zinc diphosphide [I4122, no. 98]
functional: PET-MAD-S 1.6 (machine-learned potential)
Voigt–Reuss–Hill shear modulus: 38.82 GPa
Hill-averaged Young's modulus: 95.11 GPa
stiffness matrix element C11: 80.89 GPa
stiffness matrix element C12: 48.34 GPa
stiffness matrix element C13: 34.75 GPa
stiffness matrix element C33: 125.2 GPa
experiment: ZnP2 (P43212): shear modulus = 39.3 GPa (by ultrasound, on a single crystal)

CuTlSSe [I212121, no. 24]
functional: PET-MAD-S 1.6 (machine-learned potential)
Voigt–Reuss–Hill shear modulus: 21.12 GPa
Hill-averaged Young's modulus: 56.88 GPa
Voigt-Reuss-Hill Poisson ratio ν_VRH: 0.346
longitudinal wave speed c_L in a polycrystal: 3.690 km s⁻¹
S-wave velocity of the polycrystalline material: 1.788 km s⁻¹
elastic-constant Debye temperature T_D: 208.0 K

MnFeNi4Cu2N2 [I4/mmm, no. 139]
functional: MACE-MPA-0 (machine-learned potential)
remark: not the ground state
Voigt–Reuss–Hill shear modulus: 78.28 GPa
Hill-averaged Young's modulus: 204.1 GPa
Γ-point frequency of the computational cell's topmost phonon branch: 582.0 cm⁻¹
ΔE_mix vs. P4/mmm MnNi2CuN and P4/mmm FeNi2CuN: 1.028 meV atom⁻¹
Voigt-Reuss-Hill Poisson ratio ν_VRH: 0.304
longitudinal wave speed c_L in a polycrystal: 6.010 km s⁻¹

YRuIn5 [P4/mmm, no. 123]
functional: PET-MAD-S 1.6 (machine-learned potential)
Voigt–Reuss–Hill shear modulus: 39.71 GPa
Hill-averaged Young's modulus: 100.5 GPa
stiffness matrix element C11: 125.3 GPa
stiffness matrix element C12: 36.59 GPa
stiffness matrix element C13: 52.32 GPa
stiffness matrix element C33: 109.7 GPa

Cd4SeS2Te [Cm, no. 8]
functional: PET-OMat-S (machine-learned potential)
Voigt–Reuss–Hill shear modulus: 14.67 GPa
Hill-averaged Young's modulus: 39.64 GPa
Γ-point frequency of the computational cell's topmost phonon branch: 245.3 cm⁻¹
Voigt-Reuss-Hill Poisson ratio ν_VRH: 0.351
longitudinal wave speed c_L in a polycrystal: 3.553 km s⁻¹
S-wave velocity of the polycrystalline material: 1.701 km s⁻¹

Ba2HfS2Se2 [I4/mmm, no. 139]
functional: PET-OMat-S (machine-learned potential)
Voigt–Reuss–Hill shear modulus: 27.02 GPa
Hill-averaged Young's modulus: 69.13 GPa
stiffness matrix element C11: 112.4 GPa
stiffness matrix element C12: 28.48 GPa
stiffness matrix element C13: 25.11 GPa
stiffness matrix element C33: 90.51 GPa

Ba2Sb2O7 [C2/m]
functional: DFT-PBEsol
Voigt–Reuss–Hill shear modulus: 14.11 GPa
Hill-averaged Young's modulus: 39.44 GPa
Voigt-Reuss-Hill Poisson ratio ν_VRH: 0.398
longitudinal wave speed c_L in a polycrystal: 4.159 km s⁻¹
S-wave velocity of the polycrystalline material: 1.714 km s⁻¹

Ti3Te2Se [R32, no. 155]
functional: optB88-vdW
Voigt–Reuss–Hill shear modulus: 62.37 GPa
Hill-averaged Young's modulus: 153.7 GPa
stiffness matrix element C11: 144.9 GPa
stiffness matrix element C12: 53.78 GPa
stiffness matrix element C13: 67.28 GPa
stiffness matrix element C33: 212.9 GPa